When Ag8Ru8O27 [P1] is calculated with r2SCAN meta-GGA (remark: the magnetic order is undecided), the maximum local magnetic moment is 1.05 μ_B, the magnetization is 0.09 T and the absolute value of the spin polarization at E_F is 21 %.

When LaPt4Hg [F-43m] is calculated with DFT-LDA, the B_0 is 192 GPa.

When a neutral N vacancy in InAlN2 [Pmc21] is calculated with r2SCAN meta-GGA, the total magnetic moment change ΔM upon vacancy formation is 0.00 μ_B.

We ran G₀W₀@r2SCAN (with r2SCAN's spin-orbit coupling added) on Zn2AlSbSe2 [C222] and found that its calculated minimum direct band gap (G0W0+SOC) is 1.73 eV and its calculated ΔE_g (direct minus fundamental, SOC-corrected G0W0) is 0.00 eV.

We ran r2SCAN+rVV10 on ZrIBr2 [Pmmn] and found that its V/N is 33.9 Å³/atom.

When orthorhombic lanthanum yttrium oxide(100) surface is calculated with r2SCAN meta-GGA, the ionization potential is 5.38 eV.

We ran HSE06 hybrid DFT on AgTaO3 (silver tantalate) [R-3c] and found that its calculated band gap is 3.41 eV.

When AlIrW [F-43m] is calculated with HSE06 hybrid DFT, the calculated band gap is 0.00 eV.

When ScRu2Sn [Fm-3m] is calculated with r2SCAN meta-GGA, the shear elastic modulus is 90 GPa and the E is 233 GPa.

When HgGeSiO5(100) surface [C2/c] is calculated with r2SCAN meta-GGA, the ionization potential is 7.06 eV.

When Ir16Y7SbO48 [P-31m] is calculated with r2SCAN meta-GGA, the magnetization M is 0.00 μB/atom.

When In3AsS3 [R-3m] is calculated with HSE06 hybrid DFT, the calculated minimum direct band gap is 0.90 eV and the calculated E_g^SOC is 0.68 eV.

When aktashite (Hg3Cu6As4S12) is calculated with NEVPT2, the Co²⁺ ⁴T_1(F) absorption band energy is 0.81 eV and the energy of the ⁴T_1(⁴P) absorption band of Co²⁺ is 2.34 eV.

When ZrGaSi [Cmcm] is calculated with r2SCAN meta-GGA, the magnetization M is 0.00 μB/atom.

When CsNO3 (cesium nitrate) [Pnma] is calculated with r2SCAN+rVV10, the calculated minimum direct band gap is 4.02 eV.

When T′-La2PdO4 [I4/mmm] is calculated with r2SCAN meta-GGA, the ΔE_f is -2.83 eV/atom.

When BeBiB3O7 [Pc] is calculated with HSE06 hybrid DFT, the ΔE_f is -2.32 eV/atom.

Experimentally, VO(SO4) (P4/n) has a volume of 11.48 Å³/atom (diffraction). We ran r2SCAN+U+rVV10 on α-vanadyl sulfate and found that its V/N is 11.0 Å³/atom.

We ran the study of adsorption in HSE06 (starting from r2SCAN's structures) on Ti2PtMg2O8(100) surface [C2/m] (slab: large) and found that its HSE06 adsorption energy of OH is 1.95 eV.

We ran r2SCAN meta-GGA on ZnMgO2 [P4/nmm] and found that its crystallographic density D_x is 5.29 g/cm^3 and its energy relative to the most stable decomposition products is 49 meV per atom.

We ran r2SCAN meta-GGA on the (112) surface of Li2BeSiC2 [I-42d] (remark: may be polar) and found that its surface energy γ is 1.71 J/m².

When Hf3ZrTi5 [P-62m] is calculated with DFT-LDA, the shear elastic modulus is 59 GPa and the E is 152 GPa.

We ran r2SCAN meta-GGA on Ir4ThCsGe4 [P4mm] and found that its shear elastic modulus is 22 GPa and its E is 58 GPa.

When Ga2S3 (Cc) is measured, the volume is 21.34 Å³/atom (294 K, diffraction). When Ga2S3 (gallium(III) sulfide) [P21] is calculated with r2SCAN+rVV10, the V/N is 24.4 Å³/atom.